DFT results

ordered Sn$_{0.5}$Si$_{0.5}$C in P$\bar{4}$m2, tetragonal; DFT (LDA); average volume per atom 12.6 Å³ per atom
Co5Cu3 in Fmm2, -1% biaxial strain in the (010) plane; DFT-PBEsol; average volume per atom 10.6 Å³ per atom
PtFe in Pm-3m; DFT (LDA) (remark: not the ground state); average volume per atom 13.2 Å³ per atom; vs experiment: PtFe (P4/mmm): volume 13.80 Å³/atom (diffraction)
antiperovskite La$_3$AlC; PBE+D3(BJ); average volume per atom 27.7 Å³ per atom
ordered Sn$_{0.4}$Si$_{0.1}$Ge$_{0.5}$ in Imm2, orthorhombic; GFN1-xTB (tight binding); average volume per atom 27.2 Å³ per atom
aluminum monoxycarbide in P$\bar{6}$m2, hexagonal, under 9 GPa; DFT-PBEsol; average volume per atom 10.0 Å³ per atom
CuPt-ordered Ga$_{0.5}$Al$_{0.5}$As in R3m, rhombohedral; DFT-PBE; average volume per atom 23.7 Å³ per atom
In2PAs in P3m1; DFT (LDA); average volume per atom 26.1 Å³ per atom
hcp La in P63/mmc, started as hcp; DFT-PBEsol; average volume per atom 34.5 Å³ per atom; vs experiment: La (Fm-3m): volume 37.30 Å³/atom (diffraction)
RbYCuN$_2$ in P$\bar{4}$m2, tetragonal; DFT (LDA); average volume per atom 19.8 Å³ per atom
galena (lead sulfide), uniaxial [001] strain of -1.5%; PET-OMat-S (machine-learned potential); average volume per atom 26.7 Å³ per atom; vs experiment: unstrained PbS (Fm-3m): volume 25.86 Å³/atom (120 K, diffraction)
delta′-dititanium nitride, biaxially strained by +1.5% in the (001) plane; PET-OMat-S (machine-learned potential); average volume per atom 13.1 Å³ per atom; vs experiment: unstrained Ti2N (I41/amd): volume 12.58 Å³/atom (diffraction)